BaSn₂ (space group P-3m1, trigonal) was studied in PBE, where its computed bandgap energy equals 0.00 eV.

Cs₂SnClI₅ (space group I4mm, tetragonal) (pressure: 4 GPa) was studied in r²SCAN+D3(BJ), where its computed bandgap energy equals 0.00 eV.

Within r²SCAN+rVV10, Sc₅Y₂N₇ (space group C2/m, monoclinic) is found to have a computed bandgap energy of 0.35 eV.

Experiment gives SiO2 (amorphous) a band gap of 8.9 eV (approximate). low cristobalite (SiO₂) was studied in WC, where its computed bandgap energy equals 5.75 eV.

Within PBEsol, Ga₄P₂AsSb (space group Pmm2, orthorhombic) (at the lattice parameters of In₄P₂AsSb) is found to have a computed bandgap energy of 0.00 eV.

Experiment gives unstrained CaS (NaCl type, Fm-3m) a band gap of 4.43 eV (single crystal, 2 K, indirect, X conduction band to Gamma valence band). B1 CaS (sheared by +2.25% between the [110] and [001] axes) was studied in B3PW91, where its computed bandgap energy equals 4.22 eV.

Within HSE06@PBE, Ge₂SiN₄ (space group Cc, monoclinic) (sheared by +1.2% between the [100] and [010] axes) is found to have a computed bandgap energy of 3.77 eV.

Sr₂TiFeO₆ (space group Fm-3m, cubic) (at the lattice parameters of Sr₂RuFeO₆) was studied in AM05, where its computed bandgap energy equals 0.00 eV.

Within HSE06@PBE, RbAuC₂N₂ (space group R-3, rhombohedral) is found to have a computed bandgap energy of 4.25 eV.

LiSbS₂ (space group R-3m, rhombohedral) (-1% uniaxial strain parallel to [11-20]) was studied in PBE+D2, where its computed bandgap energy equals 0.97 eV.

When unstrained Rh2O3 (I, R-3c) is measured, the band gap is 1.4 eV. α-Rh₂O₃ (+1.6% biaxial strain parallel to (0001)) was studied in HSE06@PBE, where its computed bandgap energy equals 1.81 eV.

Experiment gives ZrO2 (P42/nmc) a band gap of 5.8 eV (tetragonal). tetragonal ZrO₂ was studied in HSEsol, where its computed bandgap energy equals 5.66 eV.

Within PBEsol, BiNb₂Ge₂Sb (space group P4mm, tetragonal) (-1.6% biaxial strain parallel to (100)) is found to have a computed bandgap energy of 0.00 eV.

In experiments on LiInO2 (I41/amd), the optical gap is 4.0 eV (from a Tauc plot, at an unstated temperature, by diffuse reflectance, on a powder). LiInO₂ (space group P4/mmm, tetragonal) was studied in HSE06, where its computed bandgap energy equals 0.00 eV.

When unstrained GeO2 (hexagonal, quartz type, P3121) is measured, the band gap is 6.6 eV. α-quartz GeO₂ (+2.4% biaxial strain parallel to (0001)) was studied in AM05, where its computed bandgap energy equals 3.38 eV.

Zr2Nb3C2N3 (space group R3m) (at 6 GPa) was studied in r2SCAN, where its computed bandgap energy equals 0.00 eV.